Calculated properties

SnWO5 (Pm, No. 6) was studied in PBE0@PBE, where its calculated Eg equals 2.8 eV.
vacancy-ordered double perovskite Cs2SnCl6 (Fm-3m) was studied in GW (G₀W₀@PBE), where its calculated Eg equals 5.2 eV. In experiments on it, the optical gap is 4.66 eV (diffuse reflectance).
GaAl2P3 (P3m1, No. 156) was studied in GW (G₀W₀@PBE), where its calculated Eg equals 2.2 eV.
HfPtSe4 (P2/m, No. 10) (-2.4% equibiaxial strain in (100)) was studied in rev-vdW-DF2, where its calculated Eg equals 0.0 eV.
ordered WS0.75Se1.25 (P3m1, No. 156) (under uniaxial strain of +2.25% in the [0001] direction, other dimensions fixed) was studied in AM05, where its calculated Eg equals 0.8 eV.
Within LDA, SnP2 (P21/m, No. 11) is found to have a calculated Eg of 0.0 eV.
Within GW (G₀W₀@PBE), NaBiTi2O6 (P4mm) is found to have a calculated Eg of 4.2 eV. Measurements on Na0.5Bi0.5TiO3 (alloy, R3c) find an optical gap of 3.03 eV (ceramic, UV-visible).
Within optB88-vdW, ordered Hf0.2Ti0.8Se2 (P-3m1, No. 164) (-2.4% equibiaxial strain in (0001)) is found to have a calculated Eg of 0.0 eV.
Within PBEsol, Ag2In2Bi (Cm, No. 8) (with the lattice vectors of Ag2In2Sn) is found to have a calculated Eg of 0.0 eV.
Within PBE+D3(BJ), sellaite (magnesium difluoride) (-1% equibiaxial strain in (001)) is found to have a calculated Eg of 7.1 eV. Experiment gives unstrained MgF2 (P42/mnm) a band gap of 12.2 eV.
Within HSE06@PBE, Si2GeO6 (C2) (-1.5% biaxial strain in the (001) plane) is found to have a calculated Eg of 6.5 eV.
Within HSE06@PBE, a two-dimensional crystal of germanium(II) telluride (GeTe) (isotropic in-plane strain of +3%) is found to have a calculated Eg of 1.2 eV.
Within HSE06@PBE, rock-salt RbCl (Fm-3m) is found to have a calculated Eg of 6.2 eV. Experiment gives it a band gap of 8.3 eV.
Within PBE, a two-dimensional crystal of AuGaBr4 is found to have a calculated Eg of 0.7 eV.
InAl2N3 (Immm, No. 71) was studied in GW (G₀W₀@PBE), where its calculated Eg equals 3.4 eV.
ordered InSe0.25S0.75 (P-3m1, No. 164) (+1% equibiaxial strain in (0001)) was studied in PBE+D3(BJ), where its calculated Eg equals 0.5 eV.
Within PBE+D3(BJ), Mo2S3Se (P-3m1) (+3% shear strain between [1-100] and [11-20]) is found to have a calculated Eg of 0.5 eV. Experiment gives Mo2S3Se (alloy, P63/mmc) an optical gap of 1.79 eV (1 layer, photoluminescence).
YLiS2O8 (Amm2, No. 38) was studied in PBEsol, where its calculated Eg equals 5.0 eV.
ordered Ga0.5Al0.5Sb (P3m1, No. 156) was studied in LDA, where its calculated Eg equals 0.2 eV.
Cs2LiTiF6 (Fm-3m) (at 3 GPa) was studied in PBEsol, where its calculated Eg equals 0.0 eV.
Within RPBE, Lu2ScInN4 (I-4m2, No. 119) (-0.75% equibiaxial strain in (110)) is found to have a calculated Eg of 0.7 eV.
TlSbO2 (P4mm, No. 99) (-2.25% (001) biaxial strain, out-of-plane dimension fixed) was studied in PBE, where its calculated Eg equals 0.8 eV.
Within LDA+U, LaLiOS (P4/nmm, No. 129) is found to have a calculated Eg of 3.0 eV.
Within B3LYP, Sr2HfPbO6 (Fm-3m, No. 225) is found to have a calculated Eg of 4.6 eV.
4H-germanium (+1.5% equibiaxial strain in (10-10)) was studied in PBE, where its calculated Eg equals 0.0 eV.
Within HSE06, YTaBr7Cl (P1, No. 1) (-1.2% equibiaxial strain in (100)) is found to have a calculated Eg of 2.5 eV.
DyTlSeTe (R3m, No. 160) was studied in HSEsol, where its calculated Eg equals 0.0 eV.
Within HSE06@PBE, Sn3Zr3N8 (Imm2, No. 44) is found to have a calculated Eg of 2.1 eV.
Within GW (G₀W₀@LDA), ScCuS2 (P3m1, No. 156) is found to have a calculated Eg of 1.9 eV. In experiments on it, the band gap is 2.05 eV (powder, diffuse reflection spectroscopy).
BiSbTe3 (C2/m, No. 12) was studied in HSE06, where its calculated Eg equals 0.3 eV.
Within WC, ZrAl2Sn (Pmm2, No. 25) (under uniaxial strain of +2% in the [100] direction) is found to have a calculated Eg of 0.0 eV.
Within HSE06@PBE, W2MoS3Se3 (Cm, No. 8) (+1.5% equibiaxial strain in (001)) is found to have a calculated Eg of 1.2 eV.